Crystal & Symmetry & System & Functional & Remark & Result & experiment \\
\hline
NaFeP2S7 & C2 & - & PET-OMat-S (machine-learned potential) & - & bulk modulus B 16 GPa & - \\
TaVO5 & I4mm & - & HSE06 & - & calculated E_g (direct) 1.347 eV & - \\
EuZn2Ge2 & I4/mmm & at 0.5 GPa & PBE & - & cell length a 4.267 Å; cell length c 10.92 Å; density ρ 7.150 g/cm^3; mean nearest-neighbor separation 2.706 Å; average of the 16 shortest interatomic distances from the Eu site 3.370 Å & EuZn2Ge2 (I4/mmm) at ambient pressure: a = 4.348, c = 10.589 Å (single crystal, single-crystal X-ray diffraction) \\
BiNbO4 & Pnna & - & PBE & doubtful: it includes the strain energy of another functional's geometry & enthalpy of formation -2.1 eV/atom & - \\
Nb2RuNiSi2 & R-3m, #166 & - & MACE-MPA-0 (machine-learned potential) & - & volume per atom 16 Å³ per atom & - \\
Ta3SiGe4 & P-43m, #215 & - & PBE & - & frequency of the lowest Γ-point optical mode (negative values denote imaginary frequencies) -37.58 cm⁻¹ & - \\
Ga4AlP5 & Cm, #8 & - & HSE06@PBE & - & calculated E_g (direct) 2.676 eV & - \\
Ba2ZrTiO6 & P4mm, #99 & - & PBEsol & doubtful: the cell may not be fully relaxed & mean nearest-neighbor separation 2.164 Å; cell length a 4.091 Å; cell length c 8.125 Å; minimum Ti–neighbor distance d_min 1.891 Å & - \\
SnGeC2 & Cm, #8 & under biaxial strain of +1% in the (001) plane & PBEsol & - & volume per atom 14 Å³ per atom & - \\
Os2Si3 & P-4c2 & - & PBEsol & - & calculated E_g (direct) 0.774 eV & Os2Si3 (Ru2Si3 type, orthorhombic, Pbcn): band gap 2.3 eV (300 K, direct) \\
Au3Bi2Sn & C2/m & - & LAK & doubtful & density of electronic states g(E) within roughly 0.2 eV on either side of the Fermi level 0.354 states/eV per atom & - \\
RbThCuS3 & Cmcm, #63 & - & r²SCAN & - & density ρ 5.000 g/cm^3; mean nearest-neighbor separation 2.591 Å; cell length a 4.102 Å; b 14.57 Å; cell length c 10.60 Å; average of the 6 shortest interatomic distances from the Rb site 3.431 Å & a = 4.089, b = 14.451, c = 10.532 Å (single crystal, single-crystal X-ray diffraction, on the paper's own axes) \\
wurtzite SiGe & - & - & PET-OMAD-S (machine-learned potential) & - & bulk modulus B 77 GPa & - \\
CuTiO2 & R-3m, #166 & - & PW91 & - & calculated band gap 0.0 eV & - \\
CoPtPdMn & Pmmm, #47 & uniaxial strain ε = -0.8% along [010] & MACE-MPA-0 (machine-learned potential) & - & volume per atom 14 Å³ per atom & - \\
Li2PbPAs & P4mm, #99 & - & LDA & - & volume per atom 21 Å³ per atom & - \\